Calculated properties

Calculations on Hf2PdNi3Al2 (P3m1) (-0.5% uniaxial strain along [11-20]) with MACE-MPA-0 (machine-learned potential) yield a volume per atom of 15.1 Å3/atom.
Calculations on BiSbSe3 (P2_1/m) with PET-MAD-S 1.6 (machine-learned potential) yield a volume per atom of 30.6 Å3/atom.
With HSE06, we obtain for ordered In0.5Ga0.25Al0.25N (Imm2) a volume per atom of 13.2 Å3/atom.
With LDA, we obtain for Ir3Co (Imm2) (spins parallel) a volume per atom of 13.1 Å3/atom.
With r²SCAN+D3(BJ)-ATM, we obtain for ordered Zr0.5Ti0.5N (C2) a volume per atom of 10.8 Å3/atom.
Calculations on ordered Cs1.5K1.5Bi (P3m1) with r2SCAN yield a volume per atom of 51.8 Å3/atom.
With HSE06, we obtain for LaSc3As4Se4 (Pm) (+2.25% biaxial strain in the (010) plane) a volume per atom of 21.7 Å3/atom.
With r2SCAN, we obtain for Mn4Ni5 (I4/mmm) (remark: not the ground state) a volume per atom of 12.2 Å3/atom.
With MACE-MPA-0 (machine-learned potential), we obtain for GeTe2 (germanium ditelluride) (P4_12_12) (remark: doubtful: it relaxed to a cell whose proportions differ from the given one's by over 8%) a volume per atom of 32.9 Å3/atom.
With HSE06, we obtain for Cs3RhClF5 (Cm) a volume per atom of 28.9 Å3/atom.
Calculations on Ti3Au3Zn3Al2Ga (P-1) (P-1 order with 56% unlike pairs) with PBEsol yield a volume per atom of 15.3 Å3/atom.
Calculations on Cs2AgBr7 (I4/mmm) with LAK yield a volume per atom of 37.6 Å3/atom.
Calculations on rutile NbO2 (P42/mnm) with SevenNet-0 (machine-learned potential) yield a volume per atom of 12.2 Å3/atom. As measured, NbO2 (I41/a) has a volume of 11.72 Å³/atom (diffraction).
With r2SCAN, we obtain for TaCu (Pm-3m) a volume per atom of 14.9 Å3/atom.
With PBEsol, we obtain for RbScGaF7 (Imma) a volume per atom of 13.4 Å3/atom.
Calculations on AuTaS3 (Cmcm) (at 8 GPa) with r2SCAN yield a volume per atom of 17.4 Å3/atom.
Calculations on ordered MoS0.5Te1.5 (P3m1) (P3m1 order with 18% unlike pairs) with LDA yield a volume per atom of 22.1 Å3/atom.
Calculations on Ni4Cu3Zn (I4/mmm) (-1.6% biaxial strain in the (100) plane) with MACE-MPA-0 (machine-learned potential) yield a volume per atom of 11.4 Å3/atom.
With PBEsol, we obtain for NpH2 (neptunium dihydride) (Fm-3m) (+0.8% biaxial strain in the (001) plane) (remark: not the ground state) a volume per atom of 11.4 Å3/atom.
With SevenNet-0 (machine-learned potential), we obtain for Sc3Ga (Immm) a volume per atom of 21.6 Å3/atom.
With PBEsol, we obtain for VSe (P63/mmc) (remark: not the ground state) a volume per atom of 16.6 Å3/atom. Experiment gives it a volume of 16.59 Å³/atom (diffraction).
With MACE-MPA-0+D3(BJ) (machine-learned potential), we obtain for KCN (R3m) (at 5 GPa) a volume per atom of 16.4 Å3/atom.
With HSEsol, we obtain for Hf3ScBi2As2 (P3m1) a volume per atom of 22.0 Å3/atom.
With r2SCAN, we obtain for Ti5MoRu4 (P4/mmm) a volume per atom of 14.7 Å3/atom.